MACE-MPA-0 (machine-learned potential) run on Ba₂TiSnO₆ in P4/mmm finished: mean atomic volume = 14 Å³/atom
MACE-MPA-0 (machine-learned potential) run on Ag2TeS in Cmc21 finished: mean atomic volume = 26 Å³/atom
GGA-PBEsol run on Co2NiGa3 in P4/mmm, -1.5% biaxial strain in the (001) plane finished: mean atomic volume = 12 Å³/atom
GGA-PBEsol run on MnRh2In in P4/mmm, +1% biaxial strain in the (001) plane finished: mean atomic volume = 15 Å³/atom
optB88-vdW run on tetragonal cesium superoxide finished: mean atomic volume = 23 Å³/atom [measured: volume = 24.55 Å³/atom (diffraction)]
GGA-PBEsol run on Mg₃Pt₂In₂ in R3̄m finished: mean atomic volume = 19 Å³/atom
PET-OMat-S (machine-learned potential) run on CoNiCu5 in Cm finished: mean atomic volume = 11 Å³/atom
vdW-DF run on Sb in Im-3m, at 1 GPa finished: mean atomic volume = 30 Å³/atom [measured: Sb (R-3m) at ambient pressure: volume = 30.21 Å³/atom (299 K, diffraction)]
GGA-PBEsol run on ordered Ge₂.₅Si₂.₅C₂ in R3m, pressure: 2 GPa finished: mean atomic volume = 15 Å³/atom
r²SCAN run on MgLa₃S in Pmmm finished: mean atomic volume = 33 Å³/atom
r²SCAN run on ScSbLa₂O₆ in R3 finished: mean atomic volume = 14 Å³/atom
r2SCAN+D3(BJ) run on Ag₆Ge₂O₇ in P2₁ finished: mean atomic volume = 14 Å³/atom [measured: volume = 14.50 Å³/atom (diffraction)]